Computed values

Compound & Symmetry & Method & Average volume per atom [Å³/atom] & observed \\
\hline
NaBaAgGeS4 & I-4 & r2SCAN meta-GGA & 24.4 & - \\
K$_2$LiReO$_4$ & I$\bar{4}$ & r2SCAN meta-GGA & 15.6 & - \\
Ta$_3$CSb & Cmcm & r2SCAN meta-GGA & 16.2 & - \\
Y$_2$CoNi & Amm2 & r2SCAN meta-GGA & 20.7 & - \\
Cu$_2$AuAsS$_4$ & I$\bar{4}$2m & r2SCAN meta-GGA & 19.3 & - \\
Rb₃Ba₂USe₆ & C2/m, #12 & r²SCAN+rVV10 & 35.1 & - \\
C$_6$H$_7$IO$_3$ & P2$_1$ & r²SCAN+rVV10 & 10.5 & volume 11.40 Å³/atom (298 K, diffraction) \\
Sc$_3$Ag$_4$Zn$_4$ & Immm & r2SCAN meta-GGA & 17.8 & - \\
Gd$_3$Co$_{11}$B$_4$ & P6/mmm & r2SCAN meta-GGA & 11.9 & - \\
C$_{12}$H$_{15}$ClN$_2$O$_2$S & P$\bar{1}$ & r²SCAN+rVV10 & 9.4 & - \\
AgTiO(AsO$_4$) & C2/c & r2SCAN meta-GGA & 12.3 & - \\
Y$_7$Ir$_2$Bi$_2$ & Imm2 & r2SCAN meta-GGA & 27.7 & - \\
KFeScS$_3$ & P2$_1$/m & r2SCAN meta-GGA & 23.2 & - \\
Mg$_6$InAl & P4/mmm & r2SCAN meta-GGA & 21.4 & - \\
Ti$_3$Ni$_4$Ga$_2$ & P$\bar{3}$m1 & r2SCAN meta-GGA & 12.8 & - \\
KTlCu2Cl4 & I222 & r²SCAN+rVV10 & 25.4 & - \\
CaCrO(AsO4) & C2/c & r²SCAN+U & 11.9 & - \\
V$_6$ReOs & P4/mmm & r2SCAN meta-GGA & 13.3 & - \\
Pt$_2$Sb & Aea2 & r2SCAN meta-GGA & 18.9 & - \\
Sr$_4$PdZn$_3$ & Pmm2 & r2SCAN meta-GGA & 30.3 & - \\
NaLiCrCl$_6$ & P312 & r²SCAN+U & 22.2 & - \\
TaWPd6 & Pmm2 & r2SCAN meta-GGA & 15.0 & - \\
Sr$_2$Cu$_2$In & Cmmm & r2SCAN meta-GGA & 26.1 & - \\
PbUF$_7$ & P$\bar{1}$ & r²SCAN+rVV10 & 14.5 & - \\